| crystal | symmetry | system | lab value | functional | remark | result |
|---|---|---|---|---|---|---|
| Rb4Nb12O19 | I4/mmm | - | - | r2SCAN | - | formation enthalpy -2.44 eV/atom |
| In4Ga2O9 (100) surface | C2/m | - | - | r2SCAN | - | ionization potential 6.76 eV |
| NiPtGe | P4/nmm | - | - | r2SCAN | - | bulk elastic modulus 204 GPa |
| Ba2BiAlO6 | P-3m1 | - | - | r2SCAN | - | V/N 13.9 Å^3/atom |
| Ti2MoTe2S4 | P63/mmc | - | - | r²SCAN+rVV10 | - | shear modulus μ 28 GPa; elastic modulus (E) 68 GPa |
| In2Se3 | Fddd | - | In2Se3 (R-3m): volume = 27.85 Å³/atom (diffraction) | r²SCAN+rVV10 | - | V/N 26.0 Å^3/atom |
| NbReO6 (001) surface | P21 | - | - | r²SCAN+rVV10 | - | ionization potential (semilocal DFT) 9.00 eV; χ (semilocal DFT) 6.79 eV |
| BeSiSb2 | I-42d | Si-site Ga (Ga(Si)) | - | a hydrogen-like model (on r²SCAN's band mass) | a hydrogen-like estimate | ionisation energy of the Ga acceptor (E_A − E_VBM) 0.03 eV; depth of the deepest CTL from the closest band edge 0.03 eV |
| Sc5Rh2 (312) surface | C2/c | - | - | r2SCAN | - | surface energy σ 1.36 J/m2 |
| Rb2Co3Ni6In6Sn5 | R3m | - | - | r²SCAN+rVV10 | - | calculated E_g 0.00 eV |
| Ca2Al2Ge2Te | R-3m | - | - | r2SCAN | - | calculated E_g 0.22 eV |
| Cu2WO4 (100) surface | C2/c | on: cation | - | r2SCAN | - | adsorption energy E_ads of CO on a surface metal or metalloid cation -1.50 eV; adsorption energy E_ads of H2O on a surface metal or metalloid cation -0.65 eV; adsorption energy difference (CO minus H2O) at a metal or metalloid cation site -0.85 eV |
| Co4GeP3 | P21/m | - | - | r2SCAN | - | bulk elastic modulus 195 GPa |
| Pb2Ac2O7 (110) surface | Imma | - | - | r²SCAN+rVV10 | - | χ (semilocal DFT) 5.12 eV; ionization potential (semilocal DFT) 5.88 eV |
| HfMoN (001) surface | P4/nmm | - | - | r2SCAN | - | surface energy σ 1.57 J/m2 |
| KBaSr8Cu9P9 | R3m | - | - | r²SCAN+rVV10 | - | magnetic moment per atom 0.00 μB/atom |
| Cu3In(BO3)2 | R-3 | - | - | r2SCAN | - | formation enthalpy -1.53 eV/atom |
| Ga5Cr(BO3)6 | P-1 | - | - | HSE06 | - | calculated E_g 5.20 eV |
| W7PoO24 | P1 | - | - | HSE06 | - | magnetic moment per atom 0.00 μB/atom |
| CuMg4O5 | P1 | - | - | r²SCAN+U | the magnetic order is undecided | highest magnetic moment on any atom 0.72 μ_B; saturation magnetic polarisation J_s 0.12 T |
| Si15BC16 | P3m1 | - | - | r²SCANh | - | magnetic moment per atom 0.00 μB/atom |
| Sr7Nb2O12 (01-12) surface | R32 | - | - | r2SCAN | on (01−12), with the saddle 0.08 eV below the gas | activation barrier E_a for dissociative adsorption of H2(g) calculated with the r2SCAN functional 0 eV |
| BaMg2Cu9 | R-3m | - | - | r2SCAN | - | crystal density 6.89 g/cm^3; energy above the convex hull of competing phases 44 meV/atom; atomization energy per atom 3.40 eV/atom; Fermi-level density of states 0.37 per eV per atom |
| CuInTa2S4 | P3m1 | - | - | r²SCAN+rVV10 | - | formation enthalpy -0.96 eV/atom |